Calculated properties

LDA gives cubic Ga3AlN4 in P-43m an excess enthalpy over a mechanical mixture of F-43m GaN and F-43m AlN of 1.655 meV/atom. rVV10 predicts that B1 PbS (shear strain of +1.5% between the [110] and [001] directions) has a strain energy of 0.367 meV/atom and a shear stress σ_s of 0.289 GPa. HSE06 gives orthorhombic Ga2Al3PAs4 in Imm2 a computed lowest direct band-gap energy E_dir of 2.103 eV. PBEsol gives monoclinic Ga2Au2Te3Se in C2 (biaxially strained by -2.4% in the (001) plane) (remark: without LO-TO splitting) a highest-frequency Γ mode without LO–TO splitting of 225 1/cm. MACE-MPA-0 (machine-learned potential) gives monoclinic AlGaIn2P2As2 in Cm a highest zone-center phonon frequency of the computed cell of 407.7 1/cm and an excess enthalpy over a mechanical mixture of Cm In3AlP2As2 and Cm Ga3AlP2As2 of 24.09 meV/atom. r2SCAN+rVV10 gives Sc3RuAg2 in P4/mmm a volume of 18.4 Å³ per atom. PBEsol gives hexagonal BiNaK2 in P63/mmc (biaxially strained by -1% in the (0001) plane) a strain energy of 0.864 meV/atom and an avg. in-plane stress (+ = tension) of -0.363 GPa. HSE06 predicts that monoclinic MgAg2SiO4 in C2/m has a computed E_gap of 2.35 eV. r2SCAN+D3(BJ) predicts that tetragonal SnZn2SiN4 in I-4 (biaxially strained by +2% in the (001) plane) has a strain energy of 6.146 meV/atom and an avg. in-plane stress (+ = tension) of 4.134 GPa. HSE06 predicts that ZrPt2S2Te4 in P3m1 (at 1.5 GPa) has a N(E) within ~0.2 eV of E_F of 0.235 states/eV per atom. In the lab, unstrained Ni2LiP2 (I4/mmm) shows a volume of 13.04 Å³/atom (diffraction). r²SCAN gives tetragonal Ni2LiP2 in I4/mmm (biaxially strained by +3% in the (001) plane) a volume of 13.2 Å³ per atom. PBEsol gives monoclinic CuMg3S3Se in Cm (remark: without LO-TO splitting) a highest-frequency Γ mode without LO–TO splitting of 362 1/cm.